Simulation summary

[HSE06] indium(II) telluride (space group P63/mmc), two-dimensional crystal, 1-layer slab: computed smallest direct gap = 2.318 eV [expt.: InTe (P63/mmc): band gap 2.1 eV (film, 1 layer, scanning tunnelling spectroscopy)]
[PBE0@PBE] GaS (space group R3m), sheet, 1 layer: computed smallest direct gap = 4.325 eV [expt.: bulk GaS (hexagonal, P63/mmc): smallest direct gap 3.05 eV]